Calculated properties

compound & space group & system & measured & method & remark & calculated E$_{g}$ [eV] \\
\hline
monoclinic Ba$_{2}$TiOF$_{6}$ & Cc & - & - & r2SCAN & - & 4.5 \\
SrW$_{0.35}$Mo$_{0.65}$O$_{4}$ & I4$_{1}$/a & substitutionally disordered alloy & - & HSE06 & - & 5.3 \\
GdTi0.375Ga0.625O3 & Pnma & random alloy & - & HSE06 & - & 2.5 \\
hexagonal CaAgP & P-62m & - & - & r2SCAN & - & 0.0 \\
tetragonal Cd$_{3}$ZnTe$_{4}$ & I-42m & - & - & r²SCAN+rVV10 & - & 1.3 \\
Cd$_{0.1}$Mg$_{0.9}$CN$_{2}$ & R-3m & substitutionally disordered alloy & - & HSE06 & - & 4.8 \\
V$_{0.25}$Mn$_{0.75}$O$_{2}$ & P4$_{2}$/mnm & substitutionally disordered alloy & - & HSE06 & - & 1.3 \\
GaTe$_{0.886}$Se$_{0.114}$ & P6$_{3}$/mmc & substitutionally disordered alloy & - & HSE06 & - & 1.0 \\
La$_{2}$NiPt$_{0.5}$Mn$_{0.5}$O$_{6}$ & P2$_{1}$/c & substitutionally disordered alloy & - & HSE06 & - & 2.9 \\
orthorhombic CuMoTeO$_{6}$ & P2$_{1}$2$_{1}$2 & - & - & r²SCAN+rVV10 & - & 1.0 \\
AgIn$_{0.733}$Sc$_{0.267}$O$_{2}$ & R-3m & substitutionally disordered alloy & - & HSE06 & - & 2.1 \\
monoclinic TaSe$_{3}$ & P2$_{1}$/m & - & band gap = 0 eV (a metal, no gap) & r²SCAN+rVV10 & - & 0.0 \\
Mn3(BO3)2 & Pnnm & - & - & r²SCAN+U & - & 3.2 \\
Mg0.733Ca0.267CN2 & R-3m & random alloy & - & HSE06 & - & 5.2 \\
Bi$_{2}$O$_{1.875}$S$_{1.125}$ & P2$_{1}$/c & substitutionally disordered alloy & - & HSE06 & The cell didn't keep the structure that is given, since its atoms moved up to 2.2 Å from their sites, so its values are those of a distorted form & 2.4 \\
ZnSi$_{0.25}$Ge$_{0.75}$N$_{2}$ & Pna2$_{1}$ & substitutionally disordered alloy & - & HSE06 & - & 3.7 \\
In$_{0.75}$Dy$_{0.25}$TaO$_{4}$ & P2/c & substitutionally disordered alloy & - & HSE06 & 4f levels left out & 5.3 \\
CaMo0.75Mn0.25O3 & Pnma & random alloy & - & HSE06 & - & 1.0 \\
orthorhombic OsOBrCl & Imm2 & - & - & r²SCAN+rVV10 & - & 0.6 \\
AgInTe0.5Se1.5 & I-42d & random alloy & - & HSE06 & - & 0.9 \\
La$_{0.625}$Bi$_{0.375}$VO$_{4}$ & I4$_{1}$/amd & substitutionally disordered alloy & - & HSE06 & - & 4.4 \\
orthorhombic Bi$_{3}$FeO$_{6}$ & Cmc2$_{1}$ & - & - & r²SCAN+U & - & 2.3 \\
Ba4Mo3O10 & I4/mmm & - & - & r2SCAN & - & 0.0 \\
Cu2Cd0.6Zn0.4GeTe4 & I-42m & random alloy & - & HSE06 & - & 0.6 \\
YNb$_{0.1}$Ta$_{0.9}$O$_{4}$ & C2/c & substitutionally disordered alloy & - & HSE06 & - & 5.5 \\
LiNb$_{0.25}$Ta$_{0.75}$O$_{3}$ & R3c & substitutionally disordered alloy & undoped LiNb0.25Ta0.75O3 (alloy, R3c): band gap = 4.18 eV (diffuse reflectance) & HSE06 & - & 5.2 \\
CuAl$_{0.1}$Sc$_{0.9}$O$_{2}$ & P6$_{3}$/mmc & substitutionally disordered alloy & - & HSE06 & - & 3.6 \\
Bi$_{1.25}$Sb$_{0.75}$S$_{3}$ & Pnma & substitutionally disordered alloy & - & HSE06 & - & 1.9 \\
La$_{2}$NiPt$_{0.75}$Ti$_{0.25}$O$_{6}$ & P2$_{1}$/c & substitutionally disordered alloy & - & HSE06 & - & 3.6 \\
rhombohedral BaSn$_{2}$As$_{2}$ & R-3m & - & - & r²SCAN+rVV10 & - & 0.0 \\
triclinic V$_{2}$Te$_{2}$O$_{7}$F$_{2}$ & P-1 & - & - & r²SCAN+U+rVV10 & - & 2.1 \\
TiNbN2 & P4/mmm & - & - & r2SCAN & - & 0.0 \\